In the lab, unstrained CW (P-6m2) shows a volume of 10.32 Å³/atom (diffraction). rev-vdW-DF2 gives alpha-CW (under uniaxial strain of +0.8% in the [0001] direction) a volume per atom of 10.4 Å3/atom.
r2SCAN+D3(BJ) predicts that orthorhombic S₃Ti (Cmcm) (biaxial ε_∥ = -0.75%, (010) plane) has a lowest optical phonon frequency at Γ (imaginary shown as negative) of 68.17 1/cm.
DFT-r2SCAN predicts that CaGeP2 (I-42d) has an E_f of -0.63 eV per atom.
r2SCAN+rVV10 predicts that orthorhombic CuRu₂Ti₆Zn₃ (Cmmm) has a volume per atom of 14.7 Å3/atom.
PET-OMat-S (machine-learned potential) gives orthorhombic Sb₂SiZr (Amm2) a lowest optical phonon frequency at Γ (imaginary shown as negative) of -88.71 1/cm.
DFT-PBEsol gives cubic Ba₂HfO₆Pd (Fm3̄m) (remark: without LO-TO splitting) a highest-frequency Γ mode without LO–TO splitting of 767 1/cm.
DFT-r2SCAN predicts that rhombohedral Au₃Pt₂ (R3̄m) (biaxial ε_∥ = +1%, (0001) plane) has a lowest optical phonon frequency at Γ (imaginary shown as negative) of 32.90 1/cm.
DFT-HSE06 gives hexagonal CCdTa₂ (P6₃/mmc) (remark: without LO-TO splitting) a highest-frequency Γ mode without LO–TO splitting of 708 1/cm.
BLYP predicts that tetragonal IrMo₄Rh₃ (I4/mmm) has a D(E) averaged from about 0.4 eV below to about 0.4 eV above E_F of 0.669 states/eV per atom.
DFT-PBEsol predicts that AgSnGaF6 (P3) has a static dielectric constant of 17.9.
DFT-r2SCAN predicts that MgAgSe2O6 (C2/m) (+1.2% uniaxial strain along [100]) (remark: without LO-TO splitting) has a highest-frequency Γ mode without LO–TO splitting of 920 1/cm.
PBEsol+DMFT predicts that layered CrLiO₂ (R3̄m) has a maximum dynamically screened moment of a d shell in the paramagnetic state of 2.897 μ_B and an instantaneous d-shell moment (maximum over sites) of 3.042 μ_B.
Experiment gives PbS (Fm-3m) a band gap of 0.4 eV (298 K). optB88-vdW predicts that galena (PbS) (Fm3̄m) has a theoretical bandgap energy of 0.59 eV.
DFT-HSE06 predicts that LaCoAs (I41md) has a bulk elastic modulus of 86 GPa.
MACE-MPA-0+D3(BJ) (machine-learned potential) gives tetragonal ordered Sn₀.₅Ge₀.₅O₂ (I4̄m2) (biaxial ε_∥ = -1.6%, (001) plane) a volume per atom of 12.3 Å3/atom.
DFT-HSE06 gives tetragonal ordered Ba₀.₇₅Ca₀.₂₅ (P4/mmm) (remark: doubtful: the average over energy may be far from the value at the Fermi level itself, and can even change the other way) a D(E) averaged from about 0.2 eV below to about 0.2 eV above E_F of 1.109 states/eV per atom.
DFT-HSE06 predicts that Rb2HfClBr5 (I4mm) has a theoretical bandgap energy of 4.33 eV.
DFT-r2SCAN gives orthorhombic Li₆Po₂Te (Immm) a relative permittivity ε_r (electronic contribution, averaged over directions) of 5.026 and a static refractive index n(0) averaged over directions of 2.242.
DFT-r2SCAN predicts that cubic Ba₂O₆PdZr (Fm3̄m) has a Voigt–Reuss–Hill shear modulus of 97.71 GPa, a polycrystalline Young's modulus (Hill) of 244.8 GPa, a c11 of 322.0 GPa, a c12 of 86.50 GPa and a c44 of 86.24 GPa.
rSCAN gives rhombohedral C₂SiTi (R3m) (under uniaxial strain of +1% in the [0001] direction) an energy relative to the unstrained structure of 1.215 meV/atom and a tension-positive uniaxial stress of 3.416 GPa.
PET-OMat-S (machine-learned potential) predicts that monoclinic Ag₂Se₃Si (C2/c) has an E_f of -0.17 eV per atom.
DFT (LDA) gives monoclinic BiIn₂S₂Sb (Cm) (under uniaxial strain of -2% in the [010] direction) a theoretical bandgap energy of 0.72 eV.
DFT-HSE06 predicts that hexagonal Br₃CsMg (P6₃/mmc) (fixed CsMgCl₃ cell) has a theoretical minimum direct band gap of 5.613 eV.
vdW-DF3-opt1 predicts that Ir4SeS3F4 (R3m) has an electron effective mass m* of 1.81 m0.
DFT-PBEsol gives orthorhombic Ta₅W (Cmmm) a volume per atom of 17.3 Å3/atom.
DFT-HSE06 predicts that tetragonal AlAs₅Ga₂In₂ (I4̄m2) (biaxial ε_∥ = -0.8%, (001) plane) has a theoretical bandgap energy of 1.10 eV.
Experiment gives CsVI3 (P63/mmc) an ordered moment of 1.64 μB (CsNiCl3 type, for V, neutron diffraction). DFT-HSE06 predicts that CsVI3 (P63/mmc) (remark: not the ground state) has a highest spin moment of any atom of 2.817 μ_B.
DFT-HSE06 gives tetragonal GeRu₂W (P4/mmm) an E_f of -0.19 eV per atom.
SevenNet-0 (machine-learned potential) gives tetragonal Ca₄OPSb (I4mm) an E_f of -1.65 eV per atom.
LAK predicts that LaPdSi (P-6m2) (-1.2% uniaxial strain along [1-100]) has a theoretical bandgap energy of 0.00 eV.
DFT-r2SCAN gives orthorhombic BHf₄N (Cmmm) an electron-phonon resistivity at 300 K of 38.3 μΩ·cm.
DD-r2SCANH+SOC gives orthorhombic Mg₂O₇SrTi₂ (Imm2) a theoretical minimum direct band gap of 5.322 eV.